At the DFT (r2SCAN) level, Ca2Rh5GaSi2 (space group P4/mbm) shows an interband ε_2 at 0.5 eV of 38, an interband ε_2 at 0.75 eV of 30, an interband ε_2 at 1 eV of 35, an interband ε_2 at 1.25 eV of 27, an interband ε_2 at 1.5 eV of 21 and an interband ε_2 at 2 eV of 18.
At the DFT (r2SCAN) level, HfIrAu (space group I4mm) shows a mean Hf Bader volume of 12.1 Å³, a mean Ir Bader volume of 20.4 Å³ and a mean Au Bader volume of 19.9 Å³.
At the r²SCAN+rVV10 level, Tl2Au2P2Se6 (space group C2/m) shows an atomic volume of 26.0 Å^3/atom. In the lab, it shows a volume of 25.81 Å³/atom (175 K, diffraction).
According to DFT (r2SCAN), Sr2Pd2Sn3 (space group C2/m) has a real permittivity ε′ at 633 nm of -2.0 and an imaginary dielectric function ε_2(633 nm) of 16.
According to DFT (r2SCAN), RbEuW2O8 (space group C2/c) has a theoretical bandgap energy of 0.56 eV.
At the DFT (r2SCAN) level, CrN2 (chromium dinitride) (space group P63/mmc) shows a slope of E_g versus pressure of 6.1 meV/GPa, a theoretical V(dE_g/dV) of -1.99 eV, a theoretical logarithmic volume derivative of the minimum direct bandgap of -1.99 eV and a bulk modulus of 327 GPa. In experiments on CrN2 (P63/mmc), the bulk modulus is 286 GPa (in situ high-pressure X-ray diffraction).
At the r²SCAN shifted to the HSE06 gap level, Na2CaNpO4 (space group P2/m) shows an absorption threshold for vertical transitions at α = 1 μm⁻¹ of 3.58 eV, a theoretical onset–gap separation (E_onset − E_gap) of 0.51 eV, an absorption threshold for vertical transitions at α = 10 μm⁻¹ of 3.67 eV, an α_dir(589 nm) of 0.00 per μm and an ideal PCE at 0.5 μm absorber thickness (direct transitions only) of 1.1 %.
At the hybrid DFT (HSE06) level, TlAlI4 (space group P21/c) shows a theoretical bandgap energy of 4.27 eV.